Simulation summary

1. Li$_{4}$NCl (R$\bar{3}$m, no. 166), (11$\bar{2}$0) face, film thickness 3.6 Å: HSE06@PBE calculated minimum direct band gap 1.899 eV
2. SrCaSbI (P4/mmm), (110) surface, 13.2 Å film: WC calculated minimum direct band gap 0.320 eV
3. lead monoselenide (Cmcm, no. 63), 2D sheet, 1L: DFT (LDA) (remark: doubtful: the k-points may have missed a band edge, or a crossing of bands) calculated minimum direct band gap 1.218 eV [lab value: bulk PbSe (rocksalt, Fm-3m): smallest direct gap = 0.29 eV (300 K)]
4. indium(II) sulfide (P$\bar{6}$m2, no. 187): PBE+D3(BJ) calculated minimum direct band gap 0.750 eV [lab value: InS (orthorhombic, Pnnm): smallest direct gap = 2.58 eV (single crystal, 10 K, optical absorption)]
5. InAlPAs (R3m, no. 160), (11$\bar{2}$0) face, film thickness 8.2 Å: DFT-PBE calculated minimum direct band gap 1.476 eV
6. Cu2O (Pn-3m), (111) surface, 12.5 Å film: vdW-DF-cx calculated minimum direct band gap 0.446 eV [lab value: bulk Cu2O (Pn-3m): band gap = 2.17 eV (0 K, direct)]
7. CuPt-type Ga$_{2}$AsSb, (11$\bar{2}$0) face, film thickness 4.2 Å: DFT (r2SCAN) calculated minimum direct band gap 1.746 eV [lab value: bulk GaAs0.5Sb0.5 (alloy, F-43m): band gap = 0.81 eV]
8. chalcopyrite silver aluminum ditelluride, (110) face, film thickness 6.6 Å: DFT-PBEsol calculated minimum direct band gap 0.649 eV [lab value: bulk AgAlTe2 (chalcopyrite, I-42d): band gap = 2.2 eV]
9. MgCdSSe (P3m1), (11-20) surface, 10.4 Å film: PBE0@PBE calculated minimum direct band gap 3.543 eV
10. magnesium orthostannate (Pbam, no. 55), (100) face, film thickness 7.8 Å: DFT-PBEsol calculated minimum direct band gap 1.887 eV
11. In$_{2}$GaAlN$_{4}$ (P3m1, no. 156), (11$\bar{2}$0) face, film thickness 5.1 Å: HSE06@PBE calculated minimum direct band gap 1.545 eV
12. W$_{2}$Te$_{3}$S (Cm, no. 8), 2D sheet, thickness of 2 layers: HSE06@PBE calculated minimum direct band gap 1.421 eV
13. Ge$_{2}$SeTe (Cm, no. 8), (010) face, film thickness 6.1 Å: hybrid DFT (HSE06) calculated minimum direct band gap 1.336 eV
14. 3R-molybdenum(IV) sulfide: PBE+D3(BJ) calculated minimum direct band gap 1.767 eV
15. zinc-blende titanium(IV) carbide (F$\bar{4}$3m, no. 216), (110) face, film thickness 10.0 Å: hybrid DFT (HSE06) calculated minimum direct band gap 1.145 eV
16. HfTiO4 (P2/c), (001) surface, 7.6 Å film: HSEsol calculated minimum direct band gap 3.805 eV